CaAg4P2 (space group Cmmm), -1.6% biaxial strain in the (001) plane
functional: DFT-r2SCAN
a-axis lattice constant: 4.071 Å
unit-cell edge length b: 14.84 Å
c-axis length: 4.190 Å
density ρ: 6.999 g/cm^3
average nearest-neighbor distance: 2.563 Å
d_min(Ag–first shell): 2.570 Å

epsilon1-Cu3Ge (space group Pmmn)
functional: DFT-HSE06
density of electronic states g(E) within roughly 0.2 eV on either side of the Fermi level: 0.204 states/eV per atom

zinc-blende BP, -2.4% [001] uniaxial strain
functional: DFT-r2SCAN
strain energy Es: 7.239 meV atom⁻¹
uniaxial stress (tension positive): -8.108 GPa

delafossite CuAlO2 (space group R-3m), +3% biaxial strain in the (10-10) plane, other dimensions held
functional: HISS
calculated smallest direct gap: 4.704 eV

VS2 (space group R-3m)
functional: r²SCAN+D3(BJ)-ATM
calculated band gap: 0.0 eV

CoNi₂RuSi₈ (space group P4/mmm, no. 123)
functional: DFT-r2SCAN
cell volume per atom: 13 Å³/atom

Al₃As₄B₃Sb₂ (space group P3m1, no. 156), under biaxial strain of +1.5% in the (0001) plane
functional: SevenNet-l3i5+D3(BJ) (machine-learned potential)
strain energy Es: 3.123 meV atom⁻¹
average in-plane stress (tensile positive): 1.727 GPa

AgCu₂Ni₃O₆ (space group C2/m, no. 12)
functional: DFT-r2SCAN
remark: doubtful: the cell and its end members may not have kept one structure
ΔH_mix relative to CuNiO₂ (C2/m) and AgNiO₂ (C2/m): 30.60 meV atom⁻¹

MoReS₃Te (space group P3m1, no. 156)
functional: LDA (VWN)
density of electronic states g(E) within roughly 0.2 eV on either side of the Fermi level: 0.391 states/eV per atom

PbHg7SSe7 (space group P3m1)
functional: PET-MAD-S 1.6+D3(BJ) (machine-learned potential)
ΔEf: -0.3 eV atom⁻¹

wurtzite AlN
functional: DFT (LDA)
calculated band gap: 4.3 eV
observed: band gap 6.2 eV (wurtzite, 298 K)

Ga₂N₂Ti₃V (space group P3m1, no. 156)
functional: r²SCAN+SOC
cell volume per atom: 13 Å³/atom

ordered W₁.₅Mo₁.₅AlC₂ (space group P3m1, no. 156)
functional: DFT-PBEsol
calculated band gap: 0.0 eV

Rb2LiIrBr6 (space group P-3m1), -1.2% biaxial strain in the (11-20) plane
functional: RS-DDH
calculated smallest direct gap: 4.162 eV

SrYSi4 (space group I-4m2), on the lattice of SrYAl4
functional: MS-B86bl
density of electronic states g(E) within roughly 0.2 eV on either side of the Fermi level: 0.433 states/eV per atom

O₃SrTi (space group R3c, no. 161)
functional: DFT-r2SCAN
cell volume per atom: 12 Å³/atom
observed: O3SrTi (Pm-3m): volume 11.91 Å³/atom (diffraction)